crystal & symmetry & case & functional & remark & result & experiment \\
\hline
Ga3AlSbAs3 & Pmm2 & - & DFT (PBEsol) & without LO-TO splitting & highest phonon wavenumber at q = 0 (without LO–TO splitting) 361 1/cm & - \\
ZrCuAl & P-6m2 & - & DFT (r2SCAN) & - & ΔH_f -0.43 eV atom⁻¹ & - \\
In2Al3P5 & I-4m2 & - & DFT (PBEsol) & - & lowest optical phonon frequency at Γ (imaginary shown as negative) 57.28 1/cm; ⟨ε_∞⟩ 9.279; n_avg (long-wavelength limit, mean over directions) 3.046 & - \\
Y2Ge2O7 & C2/m & -1% equibiaxial strain in (001) & DFT (PBEsol) & - & energy relative to the unstrained structure 1.693 meV/atom; mean biaxial stress (tension positive) -1.786 GPa & - \\
SnGe & P-3m1 & pressure: 2 GPa & hybrid DFT (HSE06) & - & density of states within about 0.2 eV of the Fermi energy 0.139 states/eV per atom & - \\
RbY2InS4 & P-6m2 & -1% biaxial strain in the (11-20) plane & hybrid DFT (HSE06) & - & calculated direct gap E_g,dir 3.044 eV & - \\
PdSi & Pm-3m & - & TM & - & atomic volume 13.8 A^3/atom & PdSi (Pnma): volume 14.51 Å³/atom (diffraction) \\
blue gold (AuIn2) & - & -1.6% strain applied along the [111] axis & DFT (r2SCAN) & - & atomic volume 23.6 A^3/atom & unstrained AuIn2 (Fm-3m): volume 22.91 Å³/atom (diffraction) \\
Mn4AlC & I422 & - & DFT (PBEsol) & without LO-TO splitting & highest phonon wavenumber at q = 0 (without LO–TO splitting) 653 1/cm & - \\
NbCoGa2 & P4/mmm & - & hybrid DFT (HSE06) & - & density of states within about 0.2 eV of the Fermi energy 0.303 states/eV per atom; spin polarization near E_F -35.27 %; largest single-site spin moment (m_max) 1.339 μ_B & - \\
PdBaAs & P-6m2 & - & DFT (LDA) & - & atomic volume 24.7 A^3/atom & - \\
Zr3Se5Te & P3m1 & - & r2SCAN+rVV10 & - & atomic volume 26.5 A^3/atom & - \\